First-principles data

Formula	Space group	Case	Method	Remark	Result	measured
BiRuO3	R3c	-3% biaxial strain in the (0001) plane	DFT (PBEsol)	-	density of states within about 0.2 eV of the Fermi level 0.688 states/eV per atom; energy relative to the unstrained cell 25.05 meV/atom; mean in-plane stress, positive in tension -10.37 GPa	-
double perovskite Ba2CoWO6	-	-0.75% biaxial strain in the (001) plane	DFT (PBEsol)	-	density of states within about 0.2 eV of the Fermi level 0.455 states/eV per atom; spin polarisation near the Fermi level -99.75 %; largest spin moment on one atom 2.586 μB; energy relative to the unstrained cell 0.867 meV/atom; mean in-plane stress, positive in tension -1.419 GPa	unstrained Ba2CoWO6 (cubic double perovskite, rock-salt ordered, Fm-3m): ordered moment = 2 μB (powder, for Co, 2 K, neutron diffraction)
VTaNbC3	P3m1	-	DFT (r2SCAN)	-	density of states within about 0.2 eV of the Fermi level 0.398 states/eV per atom	-
CrVS4	P-6m2	-	DFT (PBEsol)	-	density of states within about 0.2 eV of the Fermi level 0.474 states/eV per atom; spin polarisation near the Fermi level -9.51 %; largest spin moment on one atom 0.215 μB	-
TiBiFe2O6	R3	+1.6% uniaxial strain along [1-100]	DFT (PBEsol)	not the ground state	density of states within about 0.2 eV of the Fermi level 0.572 states/eV per atom; spin polarisation near the Fermi level -99.33 %; largest spin moment on one atom 3.490 μB; energy relative to the unstrained cell 1.321 meV/atom; uniaxial stress, positive in tension 2.350 GPa	-
MoP	P63/mmc	-	DFT-LDA	-	density of states within about 0.2 eV of the Fermi level 0.445 states/eV per atom; mean Fermi velocity 5.819 10⁵ m/s	-
Li4Ag2ZnGe	R3m	+1.5% uniaxial strain along [0001]	DFT (PBEsol)	-	density of states within about 0.2 eV of the Fermi level 0.264 states/eV per atom; energy relative to the unstrained cell 0.900 meV/atom; uniaxial stress, positive in tension 1.474 GPa	-
NaCl-type ErS	-	-	DFT (PBE)	not the ground state	density of states within about 0.2 eV of the Fermi level 3.610 states/eV per atom; mean Fermi velocity 0.606 10⁵ m/s; spin polarisation near the Fermi level -94.40 %; shear modulus (Hill average) 53.59 GPa; Young's modulus (Hill average) 127.5 GPa; elastic constant C11 184.2 GPa	-
SbGa2BN4	Cm	at 5 GPa	DFT (r2SCAN)	-	density of states within about 0.2 eV of the Fermi level 0.079 states/eV per atom	-
TaGe	P63/mmc	-	DFT (r2SCAN)	-	density of states within about 0.2 eV of the Fermi level 0.783 states/eV per atom; mean Fermi velocity 4.409 10⁵ m/s	-
Nb2VW3	Cmmm	-	DFT (PBE)	-	density of states within about 0.2 eV of the Fermi level 0.726 states/eV per atom	-
CaLu2ZrCu4	R-3m	+0.75% uniaxial strain along [0001]	PW91	-	density of states within about 0.2 eV of the Fermi level 0.754 states/eV per atom	-
CoBr2	-	ultrathin sheet, on the lattice of CoCl2	DFT-LDA	-	density of states within about 0.2 eV of the Fermi level 0.818 states/eV per atom; spin polarisation near the Fermi level 93.34 %; largest spin moment on one atom 0.810 μB	-
CaCu2Si2	I4/mmm	-	DFT (PBEsol)	-	density of states within about 0.2 eV of the Fermi level 0.302 states/eV per atom; Drude plasma energy (mean over directions) 5.920 eV; Drude plasma energy (in the basal plane) 5.527 eV; Drude plasma energy (along c) 6.636 eV; resistivity times mean free path, ρλ (mean over directions) 11.96 10⁻¹⁶ Ω m²; resistivity times mean free path, ρλ (in the basal plane) 13.69 10⁻¹⁶ Ω m²	-
ordered CuCl0.75Br0.25	P4/mmm	-	DFT (PBE)	doubtful	density of states within about 0.2 eV of the Fermi level 0.051 states/eV per atom	-
Ta2PdS6	C2/m	-1.5% uniaxial strain along [010]	PBE+D3(BJ)	-	density of states within about 0.2 eV of the Fermi level 0.142 states/eV per atom; energy relative to the unstrained cell 2.401 meV/atom; uniaxial stress, positive in tension -2.727 GPa	-
Ga4N3P	P3m1	-	DFT (PBEsol)	-	density of states within about 0.2 eV of the Fermi level 0.055 states/eV per atom	-
NbMoSe4	Cm	+1.5% uniaxial strain along [100], other dimensions held	GFN1-xTB (tight binding)	-	density of states within about 0.2 eV of the Fermi level 0.718 states/eV per atom; energy relative to the unstrained cell 1.481 meV/atom; uniaxial stress, positive in tension 1.621 GPa	-
α-Ti	P63/mmc	-	DFT (PBE)	-	density of states within about 0.2 eV of the Fermi level 1.094 states/eV per atom	-
Pd3Bi2S2	R-3m	-	DFT (r2SCAN)	-	density of states within about 0.2 eV of the Fermi level 0.407 states/eV per atom	-
TaNbRu6	P4/mmm	+1.6% biaxial strain in the (001) plane	DFT (PBEsol)	-	density of states within about 0.2 eV of the Fermi level 1.133 states/eV per atom	-
HfPtTe4	P2/m	-	rev-vdW-DF2	-	density of states within about 0.2 eV of the Fermi level 0.393 states/eV per atom	-
δ-TiN	-	at 3 GPa	DFT (PBEsol)	-	density of states within about 0.2 eV of the Fermi level 0.396 states/eV per atom; mean Fermi velocity 7.442 10⁵ m/s; Drude plasma energy (mean over directions) 7.982 eV; resistivity times mean free path, ρλ (mean over directions) 5.924 10⁻¹⁶ Ω m²	TiN (Fm-3m) at ambient pressure: plasma energy = 7 eV
CoIr3Ni2Si3	I-4m2	-	DFT-LDA	-	density of states within about 0.2 eV of the Fermi level 1.076 states/eV per atom; spin polarisation near the Fermi level -26.44 %; largest spin moment on one atom 0.771 μB	-
RuNiAl2	P4/mmm	-	rSCAN	-	density of states within about 0.2 eV of the Fermi level 0.329 states/eV per atom; mean Fermi velocity 5.580 10⁵ m/s	-
Ni2CuSn	Fm-3m	-	DFT (PBE)	-	density of states within about 0.2 eV of the Fermi level 0.536 states/eV per atom; mean Fermi velocity 6.273 10⁵ m/s	-
IrPt3Ge2Si2	Pm	+1% biaxial strain in the (001) plane	rev-vdW-DF2	-	density of states within about 0.2 eV of the Fermi level 0.283 states/eV per atom; energy relative to the unstrained cell 2.735 meV/atom; mean in-plane stress, positive in tension 2.694 GPa	-
RhAg	Cmmm	-	DFT (PBEsol)	-	density of states within about 0.2 eV of the Fermi level 1.326 states/eV per atom; mean Fermi velocity 3.459 10⁵ m/s	-
FeB4	Pnnm	+3% biaxial strain in the (010) plane, other dimensions held	DFT (PBEsol)	-	density of states within about 0.2 eV of the Fermi level 0.327 states/eV per atom; energy relative to the unstrained cell 23.04 meV/atom; mean in-plane stress, positive in tension 16.50 GPa	-
rammelsbergite (NiAs2)	Pnnm	-	DFT (r2SCAN)	-	density of states within about 0.2 eV of the Fermi level 0.390 states/eV per atom	-
Hg4Sb	R-3m	-	LAK	-	density of states within about 0.2 eV of the Fermi level 0.358 states/eV per atom	-
MgEu	Pm-3m	-1% uniaxial strain along [001]	DFT (r2SCAN)	doubtful	density of states within about 0.2 eV of the Fermi level 1.507 states/eV per atom; spin polarisation near the Fermi level 52.23 %	-